Computed values

As measured, Li2UO4 (Pnma) has a volume of 11.73 Å³/atom (diffraction).
Q: What does MACE-MPA-0 (machine-learned potential) give for Li2UO4 (I4/mmm)?
A: The volume per atom is 14.6 Å³ per atom.

Q: What does rVV10 give for vanadium diselenide (R3m) (at p = 3 GPa)?
A: The volume per atom is 19.6 Å³ per atom.

Q: What does HSE give for CoRhF₆ (R3̄)?
A: The volume per atom is 12.9 Å³ per atom.

Task: estimate the GGA-PBEsol result for HfZrCrMo₃ (R3m).
Answer: volume per atom 16.9 Å³ per atom

Q: What does optB86b-vdW give for TaRe₃ (P4/nmm)?
A: The volume per atom is 15.6 Å³ per atom.

Q: What does HSE give for ordered Rb₀.₇₅K₀.₂₅H (Cmmm)?
A: The volume per atom is 26.2 Å³ per atom.

Task: estimate the LAK result for HfZrRh₂P₂ (R3m).
Answer: volume per atom 18.0 Å³ per atom

Task: estimate the MACE-MPA-0 (machine-learned potential) result for HfRuVSi₂ (I4̄m2).
Answer: volume per atom 15.2 Å³ per atom

Q: What does r2SCAN+SOC give for Al₅P₂AsSb₂ (R3m)?
A: The volume per atom is 24.4 Å³ per atom.

Q: What does GGA-PBEsol give for HgMn₃S₂Te₂ (Cm)?
A: The volume per atom is 24.4 Å³ per atom.

Task: estimate the r2SCAN+SOC result for Li₂CuAs (P6₃/mmc).
Answer: volume per atom 14.8 Å³ per atom

Q: What does HISS+SOC give for MgTlInZnF₆ (F4̄3m)?
A: The volume per atom is 13.9 Å³ per atom.

Q: What does GGA-PBEsol give for NaAg₂AlF₆ (Fm3̄m)?
A: The volume per atom is 12.5 Å³ per atom.

Q: What does HSE give for TaW5Nb2 (I4/mmm)?
A: The volume per atom is 16.4 Å³ per atom.

Task: estimate the MACE-MPA-0 (machine-learned potential) result for ordered Mg₀.₅Zn₀.₅Y (P4/mmm).
Answer: volume per atom 25.2 Å³ per atom

Experimentally, unstrained RuAl (Pm-3m) has a volume of 13.39 Å³/atom (diffraction).
Q: What does DFT-LDA give for CsCl-type ruthenium aluminide (-0.75% (110) biaxial strain)?
A: The volume per atom is 12.8 Å³ per atom.

Q: What does PET-OMat-S (machine-learned potential) give for LaSnSiSb (Pmmm)?
A: The volume per atom is 25.5 Å³ per atom.

Task: estimate the r²SCAN result for Zr₄IrCu (Cmmm).
Answer: volume per atom 19.3 Å³ per atom

Task: estimate the optB86b-vdW result for YZrZn₂ (P4/mmm).
Answer: volume per atom 20.0 Å³ per atom

Task: estimate the r2SCAN+SOC result for TiAu₄Al₃ (P4/mmm).
Answer: volume per atom 16.2 Å³ per atom

As measured, CsNO3 (P31) has a volume of 18.00 Å³/atom (diffraction).
Q: What does SevenNet-l3i5 (machine-learned potential) give for cesium nitrate (Pmmn)?
A: The volume per atom is 19.1 Å³ per atom.

Task: estimate the LAK result for Ga₂AlN₃ (I4̄m2) (uniaxial [110] strain of -0.8%).
Answer: volume per atom 11.3 Å³ per atom

Q: What does AM05 give for Ag₂ZrCl₆ (R3̄)?
A: The volume per atom is 26.2 Å³ per atom.

Task: estimate the PET-MAD-S 1.6 (machine-learned potential) result for Ba₂Mg₂Se₃S (Pmm2).
Answer: volume per atom 27.9 Å³ per atom